First-principles data

crystal  space group  system  method  remark  result  expt.
TiTa3B4  Pmm2, #25  uniaxial strain ∥ [001]: +2.4%  MS1  -  density of states within about 0.2 eV of the Fermi level 0.242 states/eV per atom  -
HgMg2Te3  Imm2, #44  -  SG4  without LO-TO splitting  highest zone-center phonon frequency 252 cm⁻¹  -
Ni5Ag3In4  P3m1, #156  uniaxial strain ∥ [11-20]: +4.5%  v2-sregTM  -  density of states within about 0.4 eV of the Fermi level 0.612 states/eV per atom  -
C4H5NO4S  P-1, #2  under biaxial strain of +4.5% in the (001) plane  HSE06+D3  -  lattice constant a 6.678 Å; lattice constant b 7.680 Å; lattice constant c 7.409 Å; density 1.706 g/cm³; mean distance to the nearest neighbour 1.201 Å; shortest distance from N to its first shell of neighbours 1.043 Å  C4H5NO4S (P-1): a = 6.331, b = 7.472, c = 7.715 Å (150 K, X-ray diffraction, on the paper's own axes)
CaGeSe2  Fd-3m, #227  -  PET-OMat-S (machine-learned potential)  -  lowest optical phonon at the zone centre (negative if imaginary) 38.95 cm⁻¹  -
SrBiFeNbO6  R3, #146  under biaxial strain of -0.75% in the (0001) plane  PBE0-1/3  -  largest spin moment on one atom 3.700 μB  -
Ba2Pd3SiZn4  C222, #21  -  PET-OMat-S (machine-learned potential)  -  lowest optical phonon at the zone centre (negative if imaginary) -32.95 cm⁻¹  -
cubic Cs2AgBiBr6  -  under biaxial strain of +3% in the (111) plane  HSE06@PBE  -  computed smallest direct gap 3.090 eV  Cs2AgBiBr6 (Fm-3m): smallest direct gap = 2.5 eV (film, optical absorption)
Cd5PbS3Se3  P3m1, #156  -  rev-vdW-DF2  -  volume 29.5 Å³ per atom  -
ordered Ge0.25Si0.75O2  Cmmm, #65  -  DFT-r2SCAN  -  computed smallest direct gap 4.701 eV  -
PdNi5  P-62m  -  DFT-PBEsol  -  formation energy 0.06 eV per atom  -
RbCuF6  R-3, #148  -  DFT-PBEsol  -  lowest optical phonon at the zone centre (negative if imaginary) 68.98 cm⁻¹  -
Ca2RuIrO6  C2/m, #12  -  DFT (LDA)  -  net magnetic moment 0.00 μB per atom  -
NaLi2Rh3S6  R-3, #148  uniaxial strain ∥ [0001]: -0.8%  SevenNet-l3i5 (machine-learned potential)  -  energy relative to the unstrained cell 0.251 meV/atom; uniaxial stress, positive in tension -0.607 GPa  -
TiCo5  F-43m, #216  under biaxial strain of +2.25% in the (001) plane  DFT-r2SCAN  doubtful  volume 12.1 Å³ per atom  -
Fe2P  I4/mcm, #140  -  AM05  doubtful: it includes the strain energy of another functional's geometry  formation energy -0.42 eV per atom  Fe2P (P-62m): formation enthalpy = -160.2 kJ/mol (298 K)
BeCu2GeS4  I-4, #82  -  TASK  -  hole mass (harmonic mean over directions) 0.681 m_e  -
Cr2ZnGa  I4/mmm, #139  -  PBEsol+DMFT  -  largest lasting moment of a d shell in the paramagnet 0.550 μB; largest instantaneous moment of a d shell 2.134 μB; mass enhancement of the quasiparticles 1.380  -
ordered BaCuP0.5As0.5  P-6m2, #187  under biaxial strain of +3% in the (10-10) plane  DFT-r2SCAN  -  lattice constant c 9.493 Å; density 5.557 g/cm³; mean distance to the nearest neighbour 2.736 Å; shortest distance from P to its first shell of neighbours 2.399 Å; longest distance from P to its first shell of neighbours 2.522 Å; strain normal to the (10-10) plane -1.675 %  -
LaYCN2O2  P3m1  -  DFT-HSE06  -  lattice constant a 3.852 Å; lattice constant c 8.279 Å; density 4.681 g/cm³; mean distance to the nearest neighbour 1.828 Å  -
SnAu2SbBi2  Cm, #8  pressure: 3 GPa  DFT-PBEsol  -  lattice constant a 8.217 Å; lattice constant b 4.814 Å; lattice constant c 8.340 Å; density 11.28 g/cm³; mean distance to the nearest neighbour 2.865 Å; shortest distance from Sn to its first shell of neighbours 2.825 Å  -
ordered Ta0.5Nb0.5W  Pmmm, #47  under biaxial strain of -1.5% in the (001) plane  DFT-r2SCAN  -  density of states within about 0.2 eV of the Fermi level 0.660 states/eV per atom; mean Fermi velocity 7.105 10⁵ m/s; energy relative to the unstrained cell 7.949 meV/atom; mean in-plane stress, positive in tension -5.308 GPa  -
SrCu2SiS4  P-42c, #112  pressure: 4.5 GPa  DFT-r2SCAN  doubtful  mean electron effective mass 0.42 electron masses  -
ordered Sr0.5Ca0.5LaAgSe3  Pm, #6  -  r2SCAN0  -  computed smallest direct gap 2.972 eV  -